Simulation summary

- 3R-NbS2 (R3m): r²SCAN+rVV10 modulus of rigidity (G) 31 GPa, tensile modulus 78 GPa
- Ag3 Cr1 F6 (C2/c): r²SCAN ΔE_f -2.0 eV per atom
- LuCu3O6 (C2/m): DD-r²SCANH with spin-orbit coupling difference between the lowest direct and fundamental band gaps (E_dir − E_g) in DD-r2SCANH 0.32 eV
- In1 Li1 S3 Se1 Zn2 (P2/m), (001) slab: band alignment in G0W0 (on r²SCAN's bands) IP (G0W0, most stable surface) 7.66 eV, electron affinity from one-shot GW 4.66 eV
- O2 Sb1 Tl1 (C2/c): r²SCAN+rVV10 ΔE_f -1.2 eV per atom
- ScTaAl2 (I4/mmm), (101) surface: r²SCAN surface energy per unit area 1.9 J/m2
- Ca1 Li2 N6 Na2 Si2 Sr2 (Cm): HSEsol theoretical bandgap 3.2 eV
- full-Heusler Pd2MnSb: r²SCAN magnetic moment per atom 1.1 μB per atom; vs experiment: saturation moment per atom 1.1 μB (powder)
- PdTeO4 (Cmmm): r²SCAN modulus of rigidity (G) 62 GPa, tensile modulus 168 GPa
- Sb3AsTe2 (P-3m1): r²SCAN+D4 modulus of rigidity (G) 22 GPa, tensile modulus 55 GPa
- Hf2 Ir2 Rh5 Sb7 Ta4 (C2), (001) slab: r²SCAN ionization potential (IP) 4.3 eV
- Ba2BiVO6 (Cmc21): r²SCAN V/N 19 Å3/atom
- Ca2 Cl5 Rb1 (C2/m): r²SCAN+rVV10 incompressibility 10 GPa
- Cr1 Ni14 Si1 (Pmmm): r²SCAN modulus of rigidity (G) 97 GPa, tensile modulus 252 GPa
- Cu15Zn8InGe8S32 (P-4): r²SCANh ΔE_f -0.6 eV per atom
- Ba1 In2 Pt1 (Cmcm), (130) slab: r²SCAN surface energy per unit area 0.7 J/m2
- UTiNi2H6 (Amm2): r²SCAN modulus of rigidity (G) 55 GPa, tensile modulus 146 GPa
- Cd1 Cu2 Se4 Si1 (I-42m), (001) slab: r²SCAN (remark: may be polar) surface energy per unit area 1.1 J/m2
- Mg2 O9 Ta2 Zn2 (P-3c1): HSE theoretical bandgap 5.4 eV
- Ba2 Br1 P7 (P21/m): r²SCAN incompressibility 31 GPa
- ZrNi4In (F-43m): r²SCAN (remark: the magnetic order is undecided) magnetic moment per atom 0.0 μB per atom
- Ba1 Hf6 N8 (Pmm2): r²SCAN+rVV10 magnetic moment per atom 0.0 μB per atom
- N2O4 (P21/c): HSE theoretical bandgap 4.2 eV
- As1 Ga3 Te3 (R3m): r²SCAN+rVV10 incompressibility 44 GPa
- Ga1 Ge1 Ti4 (Pmma): r²SCAN modulus of rigidity (G) 76 GPa, tensile modulus 192 GPa
- Cu3 La1 Ni4 O12 (Im-3): r²SCAN V/N 9 Å3/atom
- wolframite-type indium tantalate, neutral O monovacancy (V_O): r²SCAN vacancy-induced change in total magnetic moment 0.00 Bohr magnetons
- SnS2 (tin disulfide) (Fd-3m): r²SCAN+rVV10 V/N 23 Å3/atom
- Ag1 Hf1 Rb1 Te3 (Cmcm): r²SCAN+rVV10 V/N 31 Å3/atom; vs experiment: Ag1 Hf1 Rb1 Te3 (P21/m): volume 31.51 Å³/atom (diffraction)
- Dy1 Rb1 S2 (R-3m): the study of doping limits (r²SCAN+rVV10, against HSE06's band edges) p-type pinning energy relative to the VBM -0.16 eV, n-type doping limit below the CBM -0.93 eV, higher of the two doping limits, each measured into the gap from its band edge -0.16 eV
- ordered Mg0.5HgZn0.5Ga3As3Se2 (Pm): r²SCAN+rVV10 incompressibility 65 GPa
- ThScBi (I4/mmm): r²SCAN+rVV10 crystal density 9.47 g/cm3, decomposition energy (negative if stable) 27 meV per atom, cohesive energy 4.95 eV per atom, D(E_F) 0.90 per eV per atom